formula	space group	case	lab value	theory	remark	result
GaPd2	Pnma, #62	-	volume 14.54 Å³/atom (diffraction)	PET-MAD (a learned potential that was trained on r2SCAN), at its own relaxed structure and not DFT's	-	cell volume per atom 14.6 Å3/atom
B6O	R-3m	-	-	vdW-DF3-opt2	-	E_form -0.74 eV/atom
inverse spinel diiron nickel tetraoxide	Imma, #74	-	-	PBEsol+U, on the crystal relaxed again in that	the highest polar mode's	ωTO(Γ) 665 cm^-1
monoclinic molybdenum(IV) oxide	P21/c, #14	-	volume 10.83 Å³/atom (diffraction)	PBE+U	-	cell volume per atom 11.9 Å3/atom
hcp elemental erbium	-	-	ordered moment 9 μB (hcp, for Er, neutron diffraction)	AM05	4f moments left out	spin moment at the Er site 0.00 Bohr magnetons
terbium iron garnet (TbIG)	-	-	-	RPBE	-	E_form -2.04 eV/atom
A15 SnV3	Pm-3n, #223	-	formation enthalpy -66.9 kJ/mol (cubic, 298 K)	GGA-PBE	-	E_form -0.06 eV/atom
fcc Ir	Fm-3m	-	volume 14.15 Å³/atom (diffraction)	GGA-PBEsol	-	cell volume per atom 14.1 Å3/atom
praseodymium monoarsenide (PrAs)	Fm-3m, #225	-	formation enthalpy -73.4 kcal/mol (NaCl structure)	BLYP	-	E_form -1.52 eV/atom
double perovskite barium nickel tungstate	-	-	volume 13.12 Å³/atom (diffraction)	r2SCAN meta-GGA	-	cell volume per atom 13.1 Å3/atom
NaCl-type ytterbium(III) phosphide	-	-	C44 62 GPa (NaCl structure, single crystal, Brillouin scattering)	r2SCAN+D4	-	second-order elastic constant C33 187 GPa; second-order elastic constant C44 23.5 GPa; second-order elastic constant C66 23.5 GPa
Cu2CsI3	Cmcm, #63	-	a = 10.505, b = 13.147, c = 6.072 Å (diffraction, on the paper's own axes)	RPBE	-	cell parameter a 10.517 angstrom; lattice constant b 14.628 angstrom; cell length c 6.691 angstrom
LiAlO2	P41212	-	LiAlO2 (phase not stated): Debye temperature 676 K (calorimetric, low-temperature heat capacity)	MS2	-	longitudinal sound velocity 8.13 km/s; shear-wave speed 4.50 km/s; Debye temp. 682 K
A15 Mo3Al	Pm-3n	-	-	BEEF-vdW	-	cell volume per atom 15.4 Å3/atom
AgYbGe	P-62m, #189	-	volume 19.81 Å³/atom (diffraction)	AM05	-	cell volume per atom 20.0 Å3/atom
VPbO3Cl	Pnma, #62	on the r2SCAN+rVV10 structure	band gap 2.25 eV (powder, diffuse reflectance)	B3LYP	-	calculated band-gap energy 3.50 eV
wurtzite zinc monoxide	-	-	band gap 3.37 eV (powder, 10 K, photoluminescence)	HSE06 hybrid DFT	-	calculated band-gap energy 2.51 eV
CaFeSi2O6	C2/c	-	-	B3LYP	-	calculated direct gap Eg^dir 3.84 eV
wolframite-type MgWO4	P2/c	-	-	GGA-PBEsol	-	rigidity modulus μ of the isotropic aggregate 64.7 GPa; isotropic modulus of elasticity E 169 GPa; effective isotropic Poisson ratio 0.303; second-order elastic constant C11 218 GPa; second-order elastic constant C12 99.9 GPa; second-order elastic constant C13 99.7 GPa
Ag5IO6	R-3c	-	band gap 1.4 eV (optical)	HSE06+D3	-	calculated band-gap energy 1.15 eV
ZnBa2Si2O7	C2/c, #15	-	-	HSEsol	-	calculated direct gap Eg^dir 6.07 eV
cubic Laves phase Cr2Nb	-	-	formation enthalpy -5 kcal/mol (298 K)	optB86b-vdW	-	E_form -0.03 eV/atom
manganese tetraboride (MnB4)	P21/c, #14	-	bulk modulus 254 GPa (monoclinic, Peierls-distorted, synchrotron powder X-ray diffraction in diamond anvil cell)	revPBE+D3	-	B0 293 GPa
Pb4V2O21Se6	Fdd2, #43	-	a = 12.215, b = 25.029 Å (single crystal, 296 K, single-crystal X-ray diffraction, on the paper's own axes)	MS2	-	cell parameter a 12.273 angstrom; lattice constant b 25.111 angstrom; cell length c 13.122 angstrom